{"compound": "triclinic lithium tetrafluoronickelate(II)", "space_group": "P1", "method": "DFT-r2SCAN", "net magnetic moment μ [μ_B/atom]": 0.17}
{"compound": "hexagonal manganese beryllium boride (MnBeB)", "space_group": "P-62m", "method": "DFT-PBE", "net magnetic moment μ [μ_B/atom]": 0.00}
{"compound": "orthorhombic potassium metaphosphate", "space_group": "Cmc2_1", "method": "r2SCAN+rVV10", "net magnetic moment μ [μ_B/atom]": 0.00}
{"compound": "hexagonal intermetallic LiZrSn", "space_group": "P6_3/mmc", "method": "DFT-r2SCAN", "net magnetic moment μ [μ_B/atom]": 0.00}
{"compound": "monoclinic SrBC2Br", "space_group": "P2_1", "method": "DFT-r2SCAN", "net magnetic moment μ [μ_B/atom]": 0.00}
{"compound": "rhombohedral PdBrCl", "space_group": "R-3", "method": "r2SCAN+rVV10", "net magnetic moment μ [μ_B/atom]": 0.00}
{"compound": "hexagonal FeInO3", "space_group": "P6_3/mmc", "method": "DFT-HSE06", "net magnetic moment μ [μ_B/atom]": 0.00}
{"compound": "tetragonal lead iodide", "space_group": "I-42d", "method": "r2SCAN+rVV10", "net magnetic moment μ [μ_B/atom]": 0.00}
{"compound": "monoclinic lithium manganese sulfide (Li2MnS3)", "space_group": "C2/m", "method": "DFT-PBE", "net magnetic moment μ [μ_B/atom]": 0.00}
{"compound": "hexagonal vanadium nickel antimonide (VNi3Sb4)", "space_group": "P6_3/mmc", "method": "DFT-r2SCAN", "net magnetic moment μ [μ_B/atom]": 0.00}
{"compound": "La4Al5Si3H4", "space_group": "Pmm2", "method": "DFT-PBE", "net magnetic moment μ [μ_B/atom]": 0.00}
{"compound": "monoclinic PdGeF8", "space_group": "C2/c", "method": "DFT-r2SCAN", "net magnetic moment μ [μ_B/atom]": 0.00}
{"compound": "monoclinic GeAsH3Br4", "space_group": "P2_1", "method": "r2SCAN+D4", "net magnetic moment μ [μ_B/atom]": 0.00}
{"compound": "monoclinic thulium cobalt protactinium oxide (Tm2CoPa4O14)", "space_group": "C2/m", "method": "r2SCAN+U", "remark": "4f moments left out", "net magnetic moment μ [μ_B/atom]": 0.00}
{"compound": "orthorhombic tantalum dioxychloride", "space_group": "Cmmm", "method": "r2SCAN+rVV10", "net magnetic moment μ [μ_B/atom]": 0.00}
{"compound": "orthorhombic Cs2V2HF5", "space_group": "Cmcm", "method": "r2SCAN+U", "net magnetic moment μ [μ_B/atom]": 0.00}
{"compound": "rhombohedral sodium rhodium telluride (Na3RhTe6)", "space_group": "R-3c", "method": "r2SCAN+rVV10", "net magnetic moment μ [μ_B/atom]": 0.00}
{"compound": "cubic Cs2PtXe", "space_group": "Fm-3m", "method": "r2SCAN+rVV10", "net magnetic moment μ [μ_B/atom]": 0.00}
{"compound": "Li5NS", "space_group": "P63/mmc", "method": "r2SCAN+rVV10", "net magnetic moment μ [μ_B/atom]": 0.00}
{"compound": "monoclinic copper(II) perrhenate", "space_group": "C2/m", "method": "DFT-r2SCAN", "net magnetic moment μ [μ_B/atom]": 0.09, "expt.": "saturation moment per atom 0.09091 μB (powder, 2 K, VSM M-H curve to 9 T)"}
{"compound": "monoclinic Cs2HgSiO4", "space_group": "C2", "method": "r2SCAN+rVV10", "net magnetic moment μ [μ_B/atom]": 0.00}
{"compound": "orthorhombic lithium lutetium silicate", "space_group": "Pbcn", "method": "DFT-HSE06", "net magnetic moment μ [μ_B/atom]": 0.00}
{"compound": "olivine-type calcium thiosilicate", "method": "DFT-HSE06", "net magnetic moment μ [μ_B/atom]": 0.00}
{"compound": "KGaRu2O6", "space_group": "C2/m", "method": "r2SCAN+rVV10", "remark": "the magnetic order is undecided", "net magnetic moment μ [μ_B/atom]": 0.20}